Simulation summary

Formula; Space group; Case; Functional; Remark; Result; experimental value
MgZn3O4; Amm2; (010) surface, 11.9 Å film; DFT-PBEsol; doubtful: it includes the strain energy of another functional's geometry; surface energy 2.76 J/m²; -
rock salt hafnium carbide; -; -; DFT-PBE; -; "lattice constant a 4.658 Å; density 12.52 g/cm³; mean distance to the nearest neighbour 2.329 Å; mean distance from C to its 6 nearest neighbours 2.329 Å"; a = 4.64 Å (powder, X-ray diffraction), density 12.65 g/cm³ (ceramic)
ordered In0.75Ga0.25Se; #156; neutral Se vacancy (site 2 of 4), 32-atom supercell; PBE+D3(BJ); -; "mean outward shift of the defect site's first shell of neighbours -0.276 Å; largest shift of a host atom 0.281 Å"; -
ordered Co3NiSi1.5Ge0.5; #6; -; MACE-MPA-0 (machine-learned potential); -; "shear modulus (Hill average) 89.60 GPa; Young's modulus (Hill average) 236.1 GPa; highest zone-centre vibration of the computed cell 367.0 cm⁻¹; energy of mixing from Co3NiGe2 and Co3NiSi2 in the Pm structure 5.240 meV/atom; Poisson's ratio (Hill average) 0.317; longitudinal speed of sound in a polycrystal 6.484 km/s"; -